Simulation summary

Experimentally, unstrained CuBiOTe (P4/nmm) has a = 4.04, c = 9.52 Å (powder). According to PBE, CuBiOTe (P4/nmm) (under uniaxial strain of +3% in the [001] direction) has a cell length a of 4.028 Å, a c lattice constant of 10.03 Å, a density ρ of 8.488 g/cm3, an average nearest-neighbor distance ⟨d<sub>NN</sub>⟩ of 2.528 Å, a smallest first-neighbour distance of bismuth of 2.373 Å and a longest Bi–X distance (X = first-shell neighbor) of 2.373 Å.
According to r2SCAN, RuCuAl<sub>4</sub> intermetallic (Cmmm) has a cell length a of 4.404 Å, a cell parameter along the b axis of 8.468 Å, a c lattice constant of 4.463 Å, a density ρ of 5.439 g/cm3, an average nearest-neighbor distance ⟨d<sub>NN</sub>⟩ of 2.573 Å and a smallest first-neighbour distance of aluminum of 2.557 Å.
When unstrained Cu2ZnSnS4 (kesterite, I-42m) is measured, a = 5.427, c = 10.848 Å (powder, X-ray diffraction) and the density is 4.54 g/cm³ (powder, measured density, not X-ray, direct density measurement). At the PBE level, Cu2ZnSnS4 (I-42m) (-0.8% biaxial strain in the (001) plane) shows a cell length a of 5.423 Å, a c lattice constant of 11.08 Å, a density ρ of 4.479 g/cm3, an average nearest-neighbor distance ⟨d<sub>NN</sub>⟩ of 2.342 Å, a smallest first-neighbour distance of zinc of 2.368 Å and a longest Zn–X distance (X = first-shell neighbor) of 2.368 Å.
According to PBE, La<sub>2</sub>PbS<sub>4</sub> (lanthanum lead sulfide) (I-42d) (under uniaxial strain of +1.5% in the [110] direction) has a cell length a of 8.859 Å, a c lattice constant of 8.761 Å, a density ρ of 5.926 g/cm3, an average nearest-neighbor distance ⟨d<sub>NN</sub>⟩ of 2.918 Å, a smallest first-neighbour distance of lead of 2.999 Å and a longest Pb–X distance (X = first-shell neighbor) of 3.215 Å.
According to r2SCAN, Pd3IrPt2Ge3 (Pm) (+1.5% biaxial strain in the (010) plane) has a cell length a of 6.450 Å, a cell parameter along the b axis of 3.660 Å, a c lattice constant of 6.454 Å, a density ρ of 13.35 g/cm3, an average nearest-neighbor distance ⟨d<sub>NN</sub>⟩ of 2.500 Å and a smallest first-neighbour distance of palladium of 2.462 Å.
At the PBEsol level, MgZn<sub>2</sub>O<sub>3</sub> (magnesium zinc oxide) (C2/m) (biaxial ε<sub>∥</sub> = -1.5%, (001) plane) shows a cell length a of 15.38 Å, a cell parameter along the b axis of 2.966 Å, a c lattice constant of 5.248 Å, a density ρ of 5.956 g/cm3, an average nearest-neighbor distance ⟨d<sub>NN</sub>⟩ of 2.102 Å and a smallest first-neighbour distance of oxygen of 2.091 Å.
According to LDA, Mn<sub>3</sub>Co<sub>4</sub> intermetallic (R-3m) (biaxial ε<sub>∥</sub> = -1%, (0001) plane) has a cell length a of 2.369 Å, a c lattice constant of 41.55 Å, a density ρ of 9.881 g/cm3, an average nearest-neighbor distance ⟨d<sub>NN</sub>⟩ of 2.369 Å, a smallest first-neighbour distance of cobalt of 2.369 Å and a longest Co–X distance (X = first-shell neighbor) of 2.437 Å.
At the PBEsol level, Zn<sub>2</sub>SSe (R3m) shows a cell length a of 3.887 Å, a c lattice constant of 19.07 Å, a density ρ of 4.828 g/cm3 and an average nearest-neighbor distance ⟨d<sub>NN</sub>⟩ of 2.350 Å.
According to PBEsol, V<sub>2</sub>FeAu intermetallic (P4/mmm) has a cell length a of 3.129 Å, a c lattice constant of 5.466 Å, a density ρ of 11.01 g/cm3 and an average nearest-neighbor distance ⟨d<sub>NN</sub>⟩ of 2.442 Å.
At the PBEsol level, Bi<sub>3</sub>Sb<sub>5</sub> (bismuth antimonide) (R3m) (biaxial ε<sub>∥</sub> = +0.75%, (0001) plane) shows a cell length a of 8.883 Å, a c lattice constant of 11.25 Å, a density ρ of 8.006 g/cm3, an average nearest-neighbor distance ⟨d<sub>NN</sub>⟩ of 2.969 Å, a smallest first-neighbour distance of antimony of 2.934 Å and a longest Sb–X distance (X = first-shell neighbor) of 3.440 Å.
According to r2SCAN, Pb2ZnSeTe2 (P3m1) (at 6 GPa) has a cell length a of 4.181 Å, a c lattice constant of 10.47 Å, a density ρ of 8.528 g/cm3, an average nearest-neighbor distance ⟨d<sub>NN</sub>⟩ of 2.912 Å, a smallest first-neighbour distance of lead of 2.964 Å and a longest Pb–X distance (X = first-shell neighbor) of 3.172 Å.
When NaCoZr2F11 (C2/m) is measured, a = 9.037, b = 6.7, c = 7.725 Å (diffraction, on the paper's own axes). At the PBEsol level, NaCoZr<sub>2</sub>F<sub>11</sub> (sodium cobalt zirconium fluoride) (C2/m) (under uniaxial strain of +1% in the [010] direction) shows a cell length a of 9.078 Å, a cell parameter along the b axis of 6.780 Å, a c lattice constant of 7.734 Å, a density ρ of 3.679 g/cm3, an average nearest-neighbor distance ⟨d<sub>NN</sub>⟩ of 2.036 Å and a smallest first-neighbour distance of fluorine of 1.944 Å.
According to PBEsol, Ta<sub>2</sub>NbGe<sub>3</sub>Si<sub>3</sub> (C2) (under uniaxial strain of +0.5% in the [100] direction) has a cell length a of 4.874 Å, a cell parameter along the b axis of 8.405 Å, a c lattice constant of 6.645 Å, a density ρ of 9.234 g/cm3, an average nearest-neighbor distance ⟨d<sub>NN</sub>⟩ of 2.598 Å and a smallest first-neighbour distance of germanium of 2.604 Å.
At the PBE level, Dy<sub>3</sub>Ni<sub>2</sub>Si<sub>2</sub> (dysprosium nickel silicide) (Pbcm) shows a cell length a of 5.501 Å, a cell parameter along the b axis of 7.718 Å and a c lattice constant of 12.46 Å.
At the PBE+D3(BJ) level, Ta2S3Se (P3m1) shows a cell length a of 3.331 Å, a c lattice constant of 11.92 Å, a density ρ of 7.784 g/cm3 and an average nearest-neighbor distance ⟨d<sub>NN</sub>⟩ of 2.487 Å.
According to PBE, FeNi<sub>3</sub>Si<sub>2</sub> (iron nickel silicide) (P-3m1) has a cell length a of 3.895 Å, a c lattice constant of 5.004 Å, a density ρ of 7.276 g/cm3, an average nearest-neighbor distance ⟨d<sub>NN</sub>⟩ of 2.341 Å, a smallest first-neighbour distance of nickel of 2.260 Å and a longest Ni–X distance (X = first-shell neighbor) of 2.636 Å.